Compound & Symmetry & Method & Heat of formation [eV atom⁻¹] & measured \\
\hline
hexagonal WC & P-6m2 & DFT (PBEsol) & -0.24 & formation enthalpy -9.1 kcal/mol (hexagonal) \\
Heusler LiPd2Ge & Fm-3m & DFT (r2SCAN) & -0.59 & - \\
MgAl₂O₄ spinel & - & revPBE+D3 & -2.96 & formation enthalpy -2299.1 kJ/mol (298.15 K, oxide melt solution calorimetry) \\
D023 HfAl3 & I4/mmm & revPBE & -0.39 & formation enthalpy -148 kJ/mol (powder, 300 K, high-temperature direct drop calorimetry) \\
orthorhombic YbCl₂ & Pbca & DFT (r2SCAN) & -2.60 & formation enthalpy -800 kJ/mol, or -2.76 eV/atom (298 K) \\
beta-KBH₄ & - & r²SCANh & -0.46 & KBH4 (Fm-3m): formation enthalpy -227.4 kJ/mol (298 K) \\
Cs3Nb2AsSe11 & Cc & revTPSS & -0.82 & - \\
B2 CoAl & Pm-3m & BLYP & -0.59 & formation enthalpy -108 kJ/mol (give or take 0.03, by calorimetry, though another measurement gave -0.694 eV) \\
monoclinic NaAsS₂ & P2₁/c & OFR2 & -0.65 & - \\
schreibersite (Fe₃P) & - & PBE0 & -0.26 & formation enthalpy -39 kcal/mol (298 K) \\
rhombohedral NaInO₂ & R-3m & revPBE & -1.49 & - \\
CsCl-type CsI & - & revPBE & -1.51 & formation enthalpy -336.7 kJ/mol (B2, 298 K) \\
orthorhombic Rb₂AgVS₄ & Fddd & r²SCAN+rVV10 & -1.12 & - \\
Sr2YNbO6 & P21/c & r²SCAN+rVV10 & -3.45 & - \\
Nb5Ga3 & I4/mcm & r²SCAN+rVV10 & -0.42 & formation enthalpy -212 kJ/mol (powder, high-temperature direct synthesis calorimetry) \\
AlB2-type YB₂ & - & DFT (r2SCAN) & -0.64 & - \\